Computed values

1. In6P5As in C222: GFN1-xTB (tight binding) volume 26.8 Å³ per atom
2. monoclinic AlI2P2Sb in P2/m, #10: DFT (PBEsol) volume 26.0 Å³ per atom
3. monoclinic Al2As2Ga2PSb in C2, #5: PET-OMat-S (machine-learned potential) volume 24.4 Å³ per atom
4. monoclinic iron metagermanate in C2/c, #15, -1.5% (001) biaxial strain: PET-OMat-S (machine-learned potential) (remark: doubtful: it relaxed to a cell whose proportions differ from the given one's by over 8%) volume 11.7 Å³ per atom [experiment: unstrained FeGeO3 (C2/c): volume 11.36 Å³/atom (diffraction)]
5. rhombohedral CSi7 in R3, #146, uniaxial strain ∥ [11-20]: -1%: MEAM (force field) volume 15.6 Å³ per atom
6. monoclinic N4Si2Zr in Cc, #9: MACE-MPA-0 (machine-learned potential) volume 11.0 Å³ per atom
7. orthorhombic AlGaN4Y2 in Pmm2, #25: PET-OMAD-S (machine-learned potential) volume 13.5 Å³ per atom
8. cubic CuO6W2 in Fm-3m, #225: PET-OMAD-S (machine-learned potential) volume 12.5 Å³ per atom